Measurements on unstrained Nb (Im-3m) find a volume of 18.07 Å³/atom (diffraction). body-centered cubic niobium (-0.75% uniaxial strain along [001]) was studied in PET-MAD-S 1.6 (machine-learned potential), where its V/N equals 18.2 Å^3/atom.

rhombohedral Ga₅Al₂P₃Sb₄ in R3m (at 6 GPa) was studied in r2SCAN, where its V/N equals 23.2 Å^3/atom.

Within AM05, trigonal Li₂TeF₆ in P-31m is found to have a V/N of 11.8 Å^3/atom.

orthorhombic HfZrCoNi in Amm2 (+1% biaxial strain in the (001) plane) was studied in HSE06, where its V/N equals 16.1 Å^3/atom.

Fr4AuBr3 in Cmmm was studied in PBEsol, where its V/N equals 48.6 Å^3/atom.

tetragonal La₅Cu in P4/mmm was studied in r²SCAN+rVV10+SOC, where its V/N equals 31.5 Å^3/atom.

Within N12, monoclinic TaNb₂Mo₃Al₂ in C2 is found to have a V/N of 15.9 Å^3/atom.

Within HSE06, Sc4TiVNi6 in C2/m is found to have a V/N of 14.9 Å^3/atom.

In the lab, FeS2 (Pnnm) shows a volume of 13.61 Å³/atom (diffraction). marcasite FeS2 in Pnnm was studied in WC, where its V/N equals 13.2 Å^3/atom.

tetragonal CuHg₂GaTe₄ in I-42m was studied in optPBE-vdW, where its V/N equals 32.9 Å^3/atom.

rhombohedral ScHfP₂ in R-3m was studied in PET-OMAD-S (machine-learned potential), where its V/N equals 17.6 Å^3/atom.

Within HSE06, orthorhombic scandium oxyorthosilicate in Cmc2₁ is found to have a V/N of 11.5 Å^3/atom.

When TaO (Fm-3m) is measured, the volume is 10.81 Å³/atom (diffraction). Within PBEsol, rock-salt tantalum monoxide is found to have a V/N of 11.0 Å^3/atom.

tetragonal Ca₃LaFe₄C₄ in I4mm was studied in vdW-DF3-opt1, where its V/N equals 15.8 Å^3/atom.

Within HSE06+D3(BJ), trigonal GeGaSbS in P3m1 is found to have a V/N of 24.6 Å^3/atom.

Within HSE06+D3(BJ), MgPt3Se8 in R-3m is found to have a V/N of 20.6 Å^3/atom.